compound	space group	case	experimental value	theory	remark	result
MgTiO3	Cmcm	-	MgTiO3 (R-3): volume = 10.25 Å³/atom (diffraction)	rigid-ion Morse (force field)	-	V/N 10.1 Å³/atom
magnesium vanadium oxide Mg2VO3	P-3m1, trigonal	-	-	LDA	doubtful: it includes the strain energy of another functional's geometry	formation energy per atom -2.65 eV atom⁻¹
molybdenum rhenium sulfide MoReS4	P-6m2, hexagonal	-	-	rev-vdW-DF2	-	formation energy per atom -0.71 eV atom⁻¹
Ti-Pt-Al compound TiPt2Al	P4/mmm, tetragonal	-	-	HSE06	-	ΘD (elastic) 352.9 K
tetragonal HfSrO3	-	uniaxially strained by -1.5% along [110]	-	r2SCAN	-	total energy per atom referenced to zero strain 2.907 meV atom⁻¹; applied uniaxial stress (σ > 0 for tension) -4.420 GPa
Y4AsSb2Se	Imma	Imma order with 62% unlike pairs	-	HSE06	-	calculated band gap Eg 0.00 eV
Ta-Rh-Ni compound TaRhNi4	F-43m, cubic	-1% isotropic strain within the (111) plane	-	PBEsol	-	density of states N(E) averaged over approximately EF ± 0.2 eV 1.097 states/eV per atom; total energy per atom referenced to zero strain 3.507 meV atom⁻¹; average in-plane stress (σxx + σyy)/2 (tensile > 0) -4.913 GPa
cobalt chromium sulfide Co2CrS4	I-42m, tetragonal	-	-	r²SCAN+rVV10	doubtful	V/N 19.2 Å³/atom